Computed values

Q: What does MACE-MPA-0 (machine-learned potential) give for HfSn$_2$GeO$_8$ [Pmmm, #47]?
A: The bulk modulus B is 187 GPa.

Task: estimate the PW91 result for HfZr$_2$TiN$_4$ [Pmm2, #25] (-0.75% uniaxial strain parallel to [100]).
Answer: DOS within ~0.2 eV of E$_F$ 0.374 states/eV per atom

Task: estimate the rSCAN result for AlIn$_2$GaAs$_4$ [P-42m, #111] (+1.6% uniaxial strain parallel to [001]).
Answer: hole conductivity effective mass (directional harmonic mean) 0.108 m_e

Task: estimate the PBE result for Hf$_3$ZrN$_4$ [Cmmm, #65].
Answer: cell parameter a 6.441 Å, lattice parameter b 9.099 Å, unit cell dimension c 3.216 Å, D$_{calc}$ 12.03 g/cm³, nearest-neighbor distance averaged over all atoms 2.258 Å and smallest first-neighbour distance of nitrogen 2.241 Å

Task: estimate the PBE+D3(BJ) result for W2TiReS8 [P3m1] (-2% uniaxial strain along [11-20]).
Answer: cell parameter a 3.196 Å, unit cell dimension c 23.75 Å, D$_{calc}$ 6.875 g/cm³, nearest-neighbor distance averaged over all atoms 2.395 Å, smallest first-neighbour distance of titanium 2.382 Å and longest Ti–X distance (X = first-shell neighbor) 2.409 Å

Q: What does PBEsol give for HfZrTiN3 [P3m1] (+2% uniaxial strain along [0001])?
A: The volume is 10.9 Å³ per atom.

Q: What does PBE give for Sc$_2$GaAlN$_4$ [Cm, #8] (under biaxial strain of -4.5% in the (001) plane)?
A: The calculated band gap is 1.26 eV.

Task: estimate the GFN1-xTB (tight binding) result for PbSi$_5$N$_8$ [F-43m, #216].
Answer: hole conductivity effective mass (directional harmonic mean) 0.713 m_e, G$_{VRH}$ 136.7 GPa, Young's modulus (Voigt–Reuss–Hill average) 334.2 GPa, elastic constant C$_{11}$ 356.4 GPa and elastic constant C$_{12}$ 122.9 GPa

Q: What does rVV10 give for alpha-SnS?
A: The bulk modulus B is 32 GPa.
Experimentally, it has a bulk modulus of 36.6 GPa (synchrotron powder XRD under pressure).

Q: What does PBE give for hexagonal Na$_3$P [P6$_3$/mmc, #194]?
A: The calculated lowest direct band-gap energy E$_{dir}$ is 0.493 eV.

Q: What does LDA give for Mg$_3$S$_2$Se [P-3m1, #164] (under biaxial strain of +1% in the (11-20) plane)?
A: The strain energy is 1.777 meV atom⁻¹ and the mean in-plane normal stress in the tension-positive convention is 1.622 GPa.

Q: What does PBE+D3 give for rhombohedral Sb$_2$Se$_3$?
A: The volume is 27.1 Å³ per atom.
Experiment gives Sb2Se3 (Pnma) a volume of 27.09 Å³/atom (diffraction).

Q: What does r2SCAN give for InScMn$_2$O$_6$ [P-3m1, #164] (ferromagnetic configuration)?
A: The DOS within ~0.2 eV of E$_F$ is 0.100 states/eV per atom, the spin polarisation near the Fermi level is 99.69 % and the largest local magnetic moment (spin contribution) is 3.724 μ_B.

Q: What does GFN1-xTB (tight binding) give for Ge$_3$Si [P3m1, #156] (+1.2% uniaxial strain parallel to [11-20])?
A: The strain energy is 0.903 meV atom⁻¹ and the uniaxial stress (+ tensile, − compressive) is 1.060 GPa.

Task: estimate the PBEsol result for Nb$_2$SiN [P4/mmm, #123].
Answer: DOS within ~0.2 eV of E$_F$ 0.605 states/eV per atom and mean Fermi speed 5.545 10⁵ m/s

Q: What does PBE give for Ru$_2$Pt [P-62m, #189]?
A: The DOS within ~0.2 eV of E$_F$ is 1.203 states/eV per atom.